formula & space group & system & method & remark & result & expt. \\
\hline
SrPbNb4O12 & P2/m, No. 10 & constrained to the BaSrNb4O12 lattice & DFT-PBEsol & - & hole effective mass (harmonic mean over directions) 1.829 m_0 & - \\
Co2AgS4 & Fd-3m, No. 227 & - & vdW-DF-cx & - & density of states within about 0.4 eV of the Fermi energy 0.549 states/eV per atom & - \\
C4H3N3 & Pc, No. 7 & - & r2SCAN+D4 & doubtful & effective mass of electrons 3.49 m_0 & - \\
Sr2ScRuO6 & Fm-3m, No. 225 & - & optPBE-vdW & not the ground state & density of states within about 0.4 eV of the Fermi energy 0.257 states/eV per atom; spin polarisation of the electronic states near the Fermi level 26.68 %; maximum site-projected spin moment 1.776 μ_B & Sr2ScRuO6 (P21/c): ordered moment = 1.97 μB (for Ru, 3 K, neutron powder diffraction) \\